At the DFT-r2SCAN level, EuSi(PO4)2 in R-3 shows a volume of 11.1 Å³ per atom. According to DFT-r2SCAN, CsAg2Sb in I41/amd has a bulk modulus of 24 GPa. At the DFT-r2SCAN level, CoPd3 in P63/mmc shows a largest atomic moment of 2.36 μB, a magnetisation of 0.67 T, a size of the spin polarisation at Fermi level of 75 % and a lead of parallel spins over the best other order of 11 meV per magnetic atom. In experiments on CoPd3 (alloy, Fm-3m), the ordered moment is 2 μB (for Co, neutron diffuse scattering). In experiments on CoPd3 (phase not stated), the saturation moment per atom is 0.84 μB. At the HSEsol level, KLiSnAs2 in I-4m2 shows a volume of 24.9 Å³ per atom. At the DFT-PBE level, CsAlI4 (cesium tetraiodoaluminate) in P6222 shows a volume of 70.3 Å³ per atom. At the DFT-r2SCAN level, LiAlGeO4 in Imma shows a bulk modulus of 164 GPa. At the DFT-r2SCAN level, BaZr2SnS6 in Pmc21 shows a volume of 24.8 Å³ per atom. At the DFT-r2SCAN level, EuRu4Sb12 in Im-3 shows a volume of 24.0 Å³ per atom. According to DFT-r2SCAN, ScZr3Co2 in Cmme has a formation energy of -0.15 eV per atom. At the r2SCAN+rVV10 level, Li3AlS3 in Cc shows a formation energy of -1.44 eV per atom. At the DFT-r2SCAN level, K5Ag3O4 in Fmm2 shows a net magnetic moment of 0.00 μB per atom. At the DFT-HSE06 level, Lu4Hf3N4S6 in Pm shows a net magnetic moment of 0.00 μB per atom.